Calculated properties

ordered AlP0.5Sb0.5 in Pmc2_1, +1.2% [001] uniaxial strain by r²SCAN+D3(BJ)-ATM → average volume per atom 24.5 Å3/atom
Cd2Ga2O5 in R3m by MACE-MPA-0 (machine-learned potential) → average volume per atom 13.1 Å3/atom
NaAlSe2 in I-42d by DFT-r2SCAN → average volume per atom 26.2 Å3/atom [expt.: NaAlSe2 (C2/c): volume 24.88 Å³/atom (diffraction)]
V2MoSi in P42/mmc by LAK → density of states within about 0.2 eV of the Fermi energy 0.577 states/eV per atom
CuI in P-3m1 by RS-DDH → calculated smallest direct gap 3.288 eV [expt.: CuI (F-43m): band gap 2.95 eV (298 K)]
CsK2Bi in Immm by DFT-HSE06 → formation energy -0.43 eV/atom
L10 MnPd in P4/mmm, -2.25% [110] uniaxial strain by r²SCAN+SOC → net magnetic moment μ 0.00 μ_B/atom
AgCuTl2S4 in I-42m, (001) in-plane biaxial strain of +3.6% by DFT-r2SCAN → E(ε) − E(0) 8.265 meV per atom, mean in-plane stress σ_∥ (positive = tensile) 1.486 GPa
TaMoSe2Te2 in P3m1, (0001) in-plane biaxial strain of +1.6%, no out-of-plane cell relaxation by BEEF-vdW → density of states within about 0.2 eV of the Fermi energy 0.509 states/eV per atom, E(ε) − E(0) 5.807 meV per atom, mean in-plane stress σ_∥ (positive = tensile) 2.330 GPa
ZrNbC2 in R-3m by DFT-r2SCAN → phonon contribution to the basal-plane electrical resistivity at room temperature 24.36 μΩ-cm, c-axis electron-phonon resistivity at room temperature 20.70 μΩ-cm, λ_e-ph 0.646, mean free path of electrons at room temperature 4.940 nm [expt.: Zr0.5Nb0.5C (alloy, Fm-3m): resistivity 68 μΩ cm (before irradiation)]
Rb2ZnGeSe4 in I-42m, (100) in-plane biaxial strain of -3% by DFT-HSE06 → calculated smallest direct gap 3.075 eV
Ag2AuTlTiSe4 in P-42m by DFT-HSE06 (remark: without LO-TO splitting) → ω_max(Γ) 311 cm^-1
Zr2TaRu6Sn3 in Cmmm by DFT-r2SCAN → calculated density 11.04 g/cm³, average nearest-neighbor distance 2.742 Å, unit-cell edge length a 4.606 Å, length of lattice vector b 13.92 Å, c 6.226 Å, Sn-site bond distance averaged over the first neighbor shell 2.933 Å
LiInGe2O6 in R3 by SevenNet-0 (machine-learned potential) → C44 66.45 GPa, Voigt-Reuss-Hill Poisson ratio ν_VRH 0.279, polycrystalline longitudinal sound velocity 6.389 km/s, aggregate shear-wave velocity V_S 3.538 km/s, θ_D from elastic constants 540.8 K
Co3N in P6_322 by WC → net magnetic moment μ 0.66 μ_B/atom
TaNbN in P31m by MACE-MPA-0 (machine-learned potential) → Hill shear modulus 98.81 GPa, Young's modulus (Voigt–Reuss–Hill average) 265.1 GPa, C11 426.1 GPa, C12 206.8 GPa, C13 217.0 GPa, C33 379.5 GPa